DFT results

Formula	Symmetry	System	Theory	Remark	Result	experimental value
manganese dioxide	P-31m	-	r2SCAN+U	-	shear modulus 152.6 GPa; Young's modulus 377 GPa	-
K3Fe4S6	C2/m	-	r2SCAN	-	volume 22.5 Å³/atom	-
LaIr3B2	P6/mmm	-	PBE	-	magnetic moment 0.00 μB/atom	-
TlCd2SbTe4	R-3m	-	r2SCAN+rVV10	-	bulk modulus 37 GPa	-
tetragonal chromium monoboride	-	-	PBE	-	shear modulus 230.3 GPa; Young's modulus 551 GPa	-
Sc(HF2)F2	R3	-	r2SCAN	-	volume 17.8 Å³/atom	-
CaWN2	P63/mmc	-	PBE	-	volume 11.4 Å³/atom	-
SrFeOS	I212121	-	r2SCAN	-	largest atomic moment 3.11 μB; magnetisation 0.00 T; lead of parallel spins over the best other order -97.8 meV per magnetic atom	-
Ta2BSe2	P-3m1	-	r2SCAN+rVV10	-	density 9.84 g/cm³; energy above competing phases 15 meV/atom; cohesive energy 6.59 eV/atom; states at Fermi level 0.30 per eV per atom	-
Li3V2B6	P-6m2	-	r2SCAN	-	shear modulus 54 GPa; Young's modulus 133 GPa	-
Li2AgVS4	P-42m	-	r2SCAN	-	magnetic moment 0.00 μB/atom	-
RbAuCl3	I4/mmm	-	r2SCAN+rVV10	-	formation energy -1.25 eV/atom	-
Zr3Rh3Sn2Si	P-62m	-	PBE	-	volume 18.3 Å³/atom	-
CdGaAlTe4	I-4	-	HSE06	-	calculated least direct gap 2.46 eV	-
Be2Ga2Te5	C2	-	HSE06	-	calculated least direct gap 2.45 eV	-
RbNaGa2H4	P21/m	-	r2SCAN	-	density 2.78 g/cm³; cohesive energy 2.35 eV/atom	-
PbMn2GeO6	R3	-	r2SCAN+rVV10	-	density 7.07 g/cm³; energy above competing phases 105 meV/atom; cohesive energy 4.92 eV/atom	-
SrGeO3	Pm-3m	-	HSE06	-	calculated band gap 2.09 eV	band gap = 2.7 eV (cubic perovskite)
Na3AlAs2	Ibam	spin-paired calculation	PBE	-	formation energy -0.52 eV/atom	-
KPdO3	R-3	-	r2SCAN	the magnetic order is undecided	largest atomic moment 0.30 μB; magnetisation 0.16 T; size of the spin polarisation at Fermi level 100 %; lead of parallel spins over the best other order 1 meV per magnetic atom	-
CeRh3B2	P6/mmm	-	r2SCAN	the magnetic order is undecided	magnetic moment 0.15 μB/atom	saturation moment per atom = 0.0633 μB (ground state)
Cs2Cr7O16	P-42m	-	HSE06	-	calculated band gap 1.80 eV	-
Ti2V2Mo5C9	P-6m2	-	r2SCAN	-	shear modulus 208.7 GPa; Young's modulus 516 GPa	-
CsSc(SH)4	C2/m	-	r2SCAN+rVV10	-	magnetic moment 0.00 μB/atom	-